{"formula": "niobium molybdenum silicide (NbMo₄Si)", "sg": "Amm2, orthorhombic", "xc": "DFT (r2SCAN)", "remark": "without LO-TO splitting", "maximum zone-center phonon frequency (no LO-TO splitting) [cm^-1]": 308}
{"formula": "intermetallic Zr₂CuSn", "sg": "P4/mmm, tetragonal", "xc": "DFT (PBEsol)", "remark": "without LO-TO splitting", "maximum zone-center phonon frequency (no LO-TO splitting) [cm^-1]": 244}
{"formula": "A15 V₃Ge", "case": "uniaxial strain ε = -1.5% along [001]", "xc": "rev-vdW-DF2", "remark": "without LO-TO splitting", "maximum zone-center phonon frequency (no LO-TO splitting) [cm^-1]": 287}
{"formula": "intermetallic SrZn₂AgGa", "sg": "I4mm, tetragonal", "xc": "PET-MAD-S 1.6 (machine-learned potential)", "remark": "without LO-TO splitting", "maximum zone-center phonon frequency (no LO-TO splitting) [cm^-1]": 194}
{"formula": "GaAl₅P₅As", "sg": "Cm, monoclinic", "case": "at 1 GPa", "xc": "DFT (PBEsol)", "remark": "without LO-TO splitting", "maximum zone-center phonon frequency (no LO-TO splitting) [cm^-1]": 446}
{"formula": "CdAs2", "sg": "I4122", "case": "-2.4% uniaxial strain along [110]", "xc": "DFT (r2SCAN)", "remark": "without LO-TO splitting", "maximum zone-center phonon frequency (no LO-TO splitting) [cm^-1]": 258}
{"formula": "ruthenium platinum oxide (RuPtO₄)", "sg": "Cmmm, orthorhombic", "case": "(001) in-plane biaxial strain of +2.4%", "xc": "SevenNet-0 (machine-learned potential)", "remark": "without LO-TO splitting", "maximum zone-center phonon frequency (no LO-TO splitting) [cm^-1]": 599}
{"formula": "intermetallic V₄Mo", "sg": "R-3m, rhombohedral", "case": "at 12 GPa", "xc": "hybrid DFT (HSE06)", "remark": "without LO-TO splitting", "maximum zone-center phonon frequency (no LO-TO splitting) [cm^-1]": 293}
{"formula": "PbB₂SiO₆", "sg": "R-3, rhombohedral", "xc": "hybrid DFT (HSE06)", "remark": "without LO-TO splitting", "maximum zone-center phonon frequency (no LO-TO splitting) [cm^-1]": 1275}
{"formula": "1T-SnSe₂", "case": "[11-20], [1-100] shear strain component = +4.5%", "xc": "r2SCAN+D3(BJ)", "remark": "without LO-TO splitting", "maximum zone-center phonon frequency (no LO-TO splitting) [cm^-1]": 252}
{"formula": "In2SnBr2I2", "sg": "C2/m", "xc": "DFT (PBEsol)", "remark": "without LO-TO splitting", "maximum zone-center phonon frequency (no LO-TO splitting) [cm^-1]": 119}
{"formula": "titanium nitride (TiN)", "xc": "MEAM (force field)", "remark": "without LO-TO splitting", "maximum zone-center phonon frequency (no LO-TO splitting) [cm^-1]": 545}
{"formula": "wolframite-type ScNbO₄", "sg": "P2/c, monoclinic", "xc": "DFT (r2SCAN)", "remark": "without LO-TO splitting", "maximum zone-center phonon frequency (no LO-TO splitting) [cm^-1]": 821}
{"formula": "intermetallic Rh₃Ir", "sg": "Pm-3m, cubic", "xc": "DFT (r2SCAN)", "remark": "without LO-TO splitting", "maximum zone-center phonon frequency (no LO-TO splitting) [cm^-1]": 227}
{"formula": "Al4As3Bi", "sg": "P-43m", "xc": "DFT (r2SCAN)", "remark": "without LO-TO splitting", "maximum zone-center phonon frequency (no LO-TO splitting) [cm^-1]": 387}
{"formula": "PtSnTe₃S", "sg": "P3m1, trigonal", "case": "uniaxial strain ε = +0.5% along [11-20]", "xc": "r2SCAN+D3(BJ)", "remark": "without LO-TO splitting", "maximum zone-center phonon frequency (no LO-TO splitting) [cm^-1]": 249}
{"formula": "NiSiO₃", "sg": "R-3, rhombohedral", "xc": "DFT (PBEsol)", "remark": "without LO-TO splitting", "maximum zone-center phonon frequency (no LO-TO splitting) [cm^-1]": 752}
{"formula": "As₂S₃", "sg": "Pnma, orthorhombic", "xc": "rVV10", "remark": "without LO-TO splitting", "maximum zone-center phonon frequency (no LO-TO splitting) [cm^-1]": 365}
{"formula": "rock-salt NaBr", "sg": "Fm-3m, cubic", "case": "uniaxial strain ε = +1% along [110]", "xc": "DFT (PBEsol)", "remark": "without LO-TO splitting", "maximum zone-center phonon frequency (no LO-TO splitting) [cm^-1]": 140, "measured": "NaBr (Fm-3m): highest zone-centre phonon 135 cm⁻¹ (film, far-infrared transmission)"}
{"formula": "Mn", "sg": "R-3m, rhombohedral", "case": "at 15 GPa", "xc": "CHGNet 0.3.0 (machine-learned potential)", "remark": "without LO-TO splitting", "maximum zone-center phonon frequency (no LO-TO splitting) [cm^-1]": 230}
{"formula": "intermetallic TiAg", "sg": "P4/mmm, tetragonal", "xc": "DFT (PBEsol)", "remark": "without LO-TO splitting", "maximum zone-center phonon frequency (no LO-TO splitting) [cm^-1]": 217}
{"formula": "indium nitride (InN)", "case": "uniaxial strain ε = -2.4% along [11-20]", "xc": "PET-MAD-S 1.6 (machine-learned potential)", "remark": "without LO-TO splitting", "maximum zone-center phonon frequency (no LO-TO splitting) [cm^-1]": 578, "measured": "InN (F-43m): highest zone-centre phonon 457 cm⁻¹ (film, Raman scattering)"}
{"formula": "yuanjiangite (AuSn)", "case": "uniaxial strain ε = +1% along [0001]", "xc": "PET-MAD-S 1.6 (machine-learned potential)", "remark": "without LO-TO splitting", "maximum zone-center phonon frequency (no LO-TO splitting) [cm^-1]": 153}
{"formula": "sodium magnesium rhodium hydride (NaMgRhH₆)", "sg": "F-43m, cubic", "xc": "DFT (r2SCAN)", "remark": "without LO-TO splitting", "maximum zone-center phonon frequency (no LO-TO splitting) [cm^-1]": 2031}
{"formula": "Sc2CuPd", "sg": "Fm-3m", "xc": "PET-MAD-S 1.6 (machine-learned potential)", "remark": "without LO-TO splitting", "maximum zone-center phonon frequency (no LO-TO splitting) [cm^-1]": 235}
{"formula": "HfSn₂S₄Se₂", "sg": "Cm, monoclinic", "xc": "r2SCAN+D3(BJ)", "remark": "without LO-TO splitting", "maximum zone-center phonon frequency (no LO-TO splitting) [cm^-1]": 329}
{"formula": "ScSi2", "sg": "Cmcm", "xc": "MACE-MPA-0 (machine-learned potential)", "remark": "without LO-TO splitting", "maximum zone-center phonon frequency (no LO-TO splitting) [cm^-1]": 399}
{"formula": "intermetallic Pd₂PtAu", "sg": "P4/mmm, tetragonal", "xc": "hybrid DFT (HSE06)", "remark": "without LO-TO splitting", "maximum zone-center phonon frequency (no LO-TO splitting) [cm^-1]": 202}
{"formula": "MgGeN2", "sg": "R3m", "case": "+1% uniaxial strain along [0001], other dimensions held", "xc": "DFT (r2SCAN)", "remark": "without LO-TO splitting", "maximum zone-center phonon frequency (no LO-TO splitting) [cm^-1]": 829}
{"formula": "Ca₂Co₄B₄ON", "sg": "Cmmm, orthorhombic", "case": "uniaxial strain ε = +1.2% along [100]", "xc": "DFT (PBEsol)", "remark": "without LO-TO splitting", "maximum zone-center phonon frequency (no LO-TO splitting) [cm^-1]": 1205}
{"formula": "Pb3Mg2Se2Te3", "sg": "Imm2", "xc": "DFT (PBEsol)", "remark": "without LO-TO splitting", "maximum zone-center phonon frequency (no LO-TO splitting) [cm^-1]": 225}
{"formula": "CsK₄CuO₂S", "sg": "P4/mmm, tetragonal", "case": "cell parameters taken from RbK₄CuO₂S", "xc": "DFT (r2SCAN)", "remark": "without LO-TO splitting", "maximum zone-center phonon frequency (no LO-TO splitting) [cm^-1]": 676}